Simulation summary

| Compound | Symmetry | Case | experiment | Theory | Remark | Computed smallest direct gap [eV] |
|---|---|---|---|---|---|---|
| HfO2 | P42/nmc | +3% biaxial strain in the (001) plane | unstrained HfO2 (monoclinic, P21/c): smallest direct gap = 5.61 eV (powder, 300 K, diffuse reflectance) | AM05 | - | 4.070 |
| In₂O₃ | R3̄c, #167 | constrained to the Ti₂O₃ lattice | unstrained In2O3 (Ia-3): band gap = 2.95 eV (ceramic, diffuse reflectance) | DFT-PBE | - | 2.575 |
| Ru4GeSi3 | R3 | +1.5% uniaxial strain along [0001], other dimensions held | - | HSE06@PBE | doubtful: the step to a band edge, which was taken from another method's bands, may not hold here | 0.338 |
| HfO₆Pb₂Ti | P4/mmm, #123 | - | - | hybrid DFT (HSE06) | - | 2.847 |
| Li₂NbO₆Ta | R3, #146 | (0001) plane strained biaxially by +2%, remaining dimensions unchanged | - | DFT-PBE | - | 3.479 |
| AlB₂N₃ | P6₃/mmc, #194 | at a pressure of 6 GPa | - | PBE0@PBE | - | 3.929 |
| Al₃Ga₂N₆Sc | Cm, #8 | - | - | SCAN | - | 3.634 |
| Hf₃LaLiO₉Sr | P3m1, #156 | - | - | DFT (r2SCAN) | - | 4.112 |
| Br₂Ca₄NSb | I4̄m2, #119 | at a pressure of 4 GPa | - | PBE0@PBE | - | 2.968 |
| InGaSe2 | - | sheet, -1% uniaxial strain along a shortest lattice vector | - | HSE06@PBE | - | 2.494 |
| BeKSb | P6₃mc, #186 | - | - | HSE06@PBE | - | 1.177 |
| Cd₅S₆Zn | P3m1, #156 | (0001) plane strained biaxially by -1% | - | hybrid DFT (HSE06) | - | 2.328 |
| ordered PbSe₀.₂Te₀.₈ | R3̄m, #166 | [112̄0] axis strained uniaxially by -3% | - | DFT-PBEsol | - | 0.498 |
| ordered GaP₀.₅Sb₀.₅ | P4̄m2, #115 | P4̄m2 ordering, 17% unlike pairs | - | GLLB-SC | - | 0.462 |
| α-NaFeO2-type HfN₂Sr | R3̄m, #166 | - | - | HSE06@PBE | - | 1.944 |
| baddeleyite-type NOTa | - | (001) plane strained biaxially by -4.5% | unstrained NOTa (P21/c): smallest direct gap = 2.67 eV (powder, optical) | HSE06@PBE | - | 2.912 |